Task: estimate the hybrid DFT (HSE06) result for cubic perovskite O3SiSr (uniaxial strain ∥ [110]: +3%, transverse dimensions constant).
Answer: calculated smallest direct gap 4.712 eV

Task: estimate the hybrid DFT (HSE06) result for trigonal BiCl6MgTl (P312, No. 149) (+2.4% biaxial (11-20) strain at constant perpendicular cell length).
Answer: calculated smallest direct gap 4.642 eV, energy relative to the unstrained cell 3.812 meV/atom and mean in-plane stress, positive in tension 0.742 GPa

Q: What does hybrid DFT (HSE06) give for rhombohedral AlInMgO4 (R3m, No. 160) (uniaxial strain ∥ [0001]: +3%)?
A: The calculated smallest direct gap is 4.426 eV.

Task: estimate the DFT (r2SCAN) result for orthorhombic AgCl3Na2 (Immm, No. 71) ((001) biaxial strain, ε = +2%).
Answer: calculated smallest direct gap 3.507 eV

Task: estimate the DFT-PBEsol result for monoclinic GaInK2O4 (P2/m, No. 10).
Answer: calculated smallest direct gap 2.642 eV

Q: What does HSE06+D3(BJ) give for SnBr2I2 (C2/c) (at 3 GPa)?
A: The calculated smallest direct gap is 2.739 eV.

Q: What does PBEsol+D3(BJ) give for trigonal AsIS (P3m1, No. 156) (lattice parameters set to SbSI values)?
A: The calculated smallest direct gap is 1.505 eV.

As measured, unstrained CSi (cubic, F-43m) has a smallest direct gap of 6.0 eV (300 K).
Task: estimate the hybrid DFT (HSE06) result for wurtzite CSi (shear strain of +3% between the [1-100] and [11-20] directions).
Answer: calculated smallest direct gap 5.030 eV

Q: What does r2SCANh give for orthorhombic ordered Sn0.5Si0.5O2 (Cmmm, No. 65) (shear strain of +3% between the [001] and [010] directions)?
A: The calculated smallest direct gap is 3.926 eV.

Task: estimate the DD-RSH-CAM result for Y2SnTe4 (C2/m).
Answer: calculated smallest direct gap 1.524 eV

Task: estimate the hybrid DFT (HSE06) result for tetragonal Ga2N4SnZn (I-4, No. 82).
Answer: calculated smallest direct gap 1.982 eV and hole mass (harmonic mean over directions) 0.354 m_e

Task: estimate the HSE06+D3(BJ) result for monoclinic BaBi2O4 (C2/m, No. 12).
Answer: calculated smallest direct gap 3.703 eV

Q: What does hybrid DFT (HSE06) give for BaTeBr (Immm)?
A: The calculated smallest direct gap is 1.698 eV.

Task: estimate the LMBJ result for NaInCl4 (I-4).
Answer: calculated smallest direct gap 5.835 eV

Q: What does GW (G₀W₀@r2SCAN) give for orthorhombic Na2PtSe2 (Cmc21, No. 36) (uniaxial strain ∥ [010]: +2.4%, transverse dimensions constant)?
A: The calculated smallest direct gap is 2.611 eV.

Q: What does M06-SX give for CsY2TlSe4 (P-6m2) (+1% uniaxial strain along [0001])?
A: The calculated smallest direct gap is 3.003 eV.

Q: What does r2SCAN-L give for tetragonal Ba3S6Sc2 (I4/mmm, No. 139)?
A: The calculated smallest direct gap is 1.284 eV.

As measured, unstrained MgO (rock salt, Fm-3m) has a band gap of 7.7 eV.
Q: What does WC give for cubic MgO (Fm-3m, No. 225) (shear strain of +4.5% between the [001] and [110] directions)?
A: The calculated smallest direct gap is 4.525 eV.

In experiments on unstrained O2Ti (anatase, I41/amd), the smallest direct gap is 3.98 eV (experiment quoted from earlier work).
Task: estimate the hybrid DFT (HSE06) result for anatase O2Ti (I41/amd, No. 141) (uniaxial strain ∥ [110]: +1.5%, transverse dimensions constant).
Answer: calculated smallest direct gap 3.907 eV

Task: estimate the vdW-DF-cx result for cubic AlIrLiTa (F-43m, No. 216).
Answer: calculated smallest direct gap 1.280 eV

Task: estimate the M08-HX result for triclinic AlInLi2S3Se (P1, No. 1) ((001) biaxial strain, ε = -0.8%).
Answer: calculated smallest direct gap 5.972 eV

Task: estimate the hybrid DFT (HSE06) result for stannite-type CdCu2GeTe4 (uniaxial strain ∥ [001]: -0.8%).
Answer: calculated smallest direct gap 0.743 eV, energy relative to the unstrained cell 0.217 meV/atom and uniaxial stress, positive in tension -0.300 GPa

Task: estimate the PBE0 result for rhombohedral ordered PbS0.8Te0.2 (R-3m, No. 166) ((11-20) biaxial strain, ε = -2%).
Answer: calculated smallest direct gap 1.304 eV, energy relative to the unstrained cell 7.423 meV/atom and mean in-plane stress, positive in tension -2.186 GPa

Q: What does LMBJ give for orthorhombic O3SrZn2 (Immm, No. 71)?
A: The calculated smallest direct gap is 3.894 eV.

Q: What does HSE03 give for monoclinic Cu2In2MgS5 (Cm, No. 8) (+4.5% biaxial (010) strain at constant perpendicular cell length)?
A: The calculated smallest direct gap is 0.829 eV, the energy relative to the unstrained cell is 35.69 meV/atom and the mean in-plane stress, positive in tension is 4.980 GPa.

Task: estimate the HSE06+D3 result for AsSeCl (P3m1).
Answer: calculated smallest direct gap 1.886 eV

In experiments on Ga2SeTe2 (defect zincblende, vacancies without long-range order, F-43m) at ambient pressure, the band gap is 1.27 eV (optical transmission and reflectance).
Q: What does DFT (LDA) give for orthorhombic Ga2SeTe2 (Imm2, No. 44) (P = 4 GPa)?
A: The calculated smallest direct gap is 0.516 eV.

Q: What does hybrid DFT (HSE06) give for rhombohedral AsB4Sb3 (R3m, No. 160)?
A: The calculated smallest direct gap is 1.634 eV.

Q: What does hybrid DFT (HSE06) give for monoclinic Ca4F4SSe (C2/m, No. 12)?
A: The calculated smallest direct gap is 4.228 eV.

Q: What does DFT-PBEsol give for orthorhombic AlO3Y (Imma, No. 74) (uniaxial strain ∥ [100]: -3%, transverse dimensions constant)?
A: The calculated smallest direct gap is 4.365 eV.

Q: What does hybrid DFT (HSE06) give for CdHg3Te4 (R3m) (at 0.5 GPa)?
A: The calculated smallest direct gap is 0.237 eV.

Task: estimate the DD-r2SCANH result for Cs2CuAuO4 (Amm2).
Answer: calculated smallest direct gap 4.371 eV